A sheet of Na2ZrCl6 (R-3) (2 layers) was studied in r2SCAN+D3(BJ)-ATM (remark: doubtful: the result may have an error that comes from the set-up or the analysis), where its mean electron effective mass equals 2.76 electron masses. Within mBEEF, Fe substituting for Cu in Zr3NiCu2Al3 (P31m) (1 in 6) (remark: doubtful: it includes the strain energy of another functional's geometry) is found to have a substitution energy of 0.3 eV. Within PET-OMat-S (machine-learned potential), a neutral Si-on-Au antisite defect (Si_Au) in NpAu2Si2 (I4/mmm) (25-atom cell, from the pure elements) is found to have a formation energy of 1.1 eV. A S-on-Se substitution (S_Se) (site 2 of 2) in 4H(b)-tantalum(IV) selenide (1 in 32) was studied in r2SCAN+D3(BJ) (remark: doubtful: the cells may differ in a second way, such as a distortion that only some of them made, so their differences needn't come from the stated change), where its density of states within about 0.4 eV of the Fermi level equals 0.498 states/eV per atom. Within DFT-r2SCAN, YPt3As (100) (I4mm) (4.0 Å film) is found to have a surface energy of 1.3 J/m². Within DFT-HSE06, CaAg2GeSi (100) (I4mm) (6.4 Å film) is found to have a work function of 4.0 eV. Within DFT-r2SCAN, HfTiV2O8 (Imm2) is found to have a density of states within about 0.4 eV of the Fermi level of 0.253 states/eV per atom, a spin polarisation near the Fermi level of 99.91 % and a largest spin moment on one atom of 1.156 μB. Within PET-OMat-S (machine-learned potential), a neutral vacancy on the Mo sublattice (V_Mo) in Mo2GaB (P63/mmc) (32-atom cell, from the pure elements) is found to have a formation energy of 2.5 eV. Ca2AuCu3Ge4 (P-4m2) was studied in SG4, where its density of states within about 0.4 eV of the Fermi level equals 0.382 states/eV per atom. Within HSE06+D3(BJ), Fe2NiTe2 (Ibam) (remark: doubtful: it includes the strain energy of another functional's geometry) is found to have a formation energy of -0.2 eV per atom. Within DFT-PBEsol, a neutral Ni-on-P antisite defect (Ni_P) in UNi2P2 (I4/mmm) (25-atom cell) is found to have a density of states within about 0.4 eV of the Fermi level of 1.355 states/eV per atom, a spin polarisation near the Fermi level of 44.72 %, a net spin moment of the cell of 7.812 μB and a largest spin moment on one atom of 1.354 μB. Within DFT-HSE06, a Cu-on-Mn substitution (Cu_Mn) in FrMnF3 (Pm-3m) (1 in 6) is found to have a mean distance from the doped site to its 6 nearest neighbours of 2.421 Å and a change in volume per atom of 2.126 %. Within DFT-HSE06, orthorhombic dibismuth triselenide is found to have a formation energy of -0.4 eV per atom. When Bi2Se3 (R-3m) is measured, the formation enthalpy is -140.2 kJ/mol (298 K). Within DFT-r2SCAN, CaFe2Si2 (I4/mmm) is found to have a lattice constant a of 3.852 Å and a lattice constant c of 10.51 Å. Measurements on CaFe2Si2 (I4/mmm) find a = 3.939 Å (powder X-ray diffraction). Within optPBE-vdW, CsPbBiCl6 (11-20) (P312) (14.6 Å film) (remark: doubtful: it includes the strain energy of another functional's geometry) is found to have a surface energy of 0.2 J/m². Nb2IrPdSi2 (010) (Pmc21) (22.0 Å film) was studied in DFT-HSE06 (remark: doubtful: it includes the strain energy of another functional's geometry), where its surface energy equals 3.0 J/m². Within DFT-r2SCAN, O substituting for N in LiMgBN2 (I-4m2) (1 in 18) is found to have a lattice constant a of 3.803 Å, a lattice constant c of 8.781 Å, a mean distance from the doped site to its nearest neighbour of 1.315 Å and a change in volume per atom of 0.862 %. CsRb3Ge2Cl6Br2 (Amm2) was studied in GAM, where its formation energy equals -1.5 eV per atom. Within TM, Ta4Nb (I4/m) is found to have a density of states within about 0.4 eV of the Fermi level of 1.339 states/eV per atom. YBiO3 (0001) (R-3) (4.9 Å film) was studied in DFT-HSE06, where its mean distance to the nearest neighbour equals 2.056 Å, its distance between the film's outermost nuclei equals 4.058 Å and its shortest distance between two atoms equals 2.042 Å. A neutral vacancy on the Mg sublattice (V_Mg) (14-fold site) in Mg8LaAg4 (I4/mmm) (52-atom cell) was studied in r2SCAN-L, where its density of states within about 0.4 eV of the Fermi level equals 0.532 states/eV per atom. Within DFT (LDA), a sheet of Ge2ZrF8 (C2/m) (2 layers) is found to have an electron affinity of 2.9 eV. Within EAM (force field), Ti2TaMo3 (P3m1) is found to have a shear modulus (Hill average) of 76.37 GPa, a Young's modulus (Hill average) of 200.9 GPa, an elastic constant C11 of 300.3 GPa, an elastic constant C12 of 138.1 GPa, an elastic constant C13 of 114.7 GPa and an elastic constant C33 of 298.0 GPa. Within mBEEF, a neutral vacancy on the P sublattice (V_P) (site 2 of 4) in InAlPSb (Cm) (32-atom cell) (remark: doubtful: the moment doesn't fit the electron count, so bands are partly filled on this k-mesh) is found to have a net spin moment of the cell of 0.893 μB and a largest spin moment on one atom of 0.094 μB.